Calculated properties

ordered W0.75Mo0.25Si2 (P2/m) by PBEsol -> volume 13.4 Å³ per atom
NiAl7 (P-6m2) by PBE -> volume 15.5 Å³ per atom
Co3Rh3Ti2 (P-4m2), +1% isotropic strain within the (001) plane by PBE -> volume 13.0 Å³ per atom
GaSBr (Pmmn) by PBE+D3(BJ) -> volume 22.9 Å³ per atom
GaAlO3 (R3c) by PBEsol -> volume 9.1 Å³ per atom
GaBPAs (P3m1), -0.8% isotropic strain within the (0001) plane by r²SCAN -> volume 16.7 Å³ per atom
LaTi2TaO8 (I-4m2) by PBEsol -> volume 13.0 Å³ per atom
CuMgF4 (Cmmm) by PET-OMat-S (machine-learned potential) -> volume 11.5 Å³ per atom
1T-NbSe2 (P-3m1) by PBE+D3(BJ) -> volume 20.7 Å³ per atom; vs observed: NbSe2 (P-6m2): volume = 21.56 Å³/atom (diffraction)
GaIn5P6 (P31m) by PBEsol -> volume 24.4 Å³ per atom
rock-salt SnSe by PBEsol -> volume 26.3 Å³ per atom; vs observed: volume = 27.27 Å³/atom (diffraction)
NiPtFe2 (Pmmm), +0.8% isotropic strain within the (010) plane by EAM (force field) -> volume 11.8 Å³ per atom
CdMnZnS3 (Imm2), -0.75% biaxial strain in the (001) plane by PET-OMat-S+D3(BJ) (machine-learned potential) -> volume 21.7 Å³ per atom
TiSi2O6 (C222) by rev-vdW-DF2 -> volume 15.8 Å³ per atom
Au2Cu2InBi (I4mm) by PBEsol -> volume 18.5 Å³ per atom
zinc-blende Sn0.5Ge0.5 by RPBE -> volume 31.6 Å³ per atom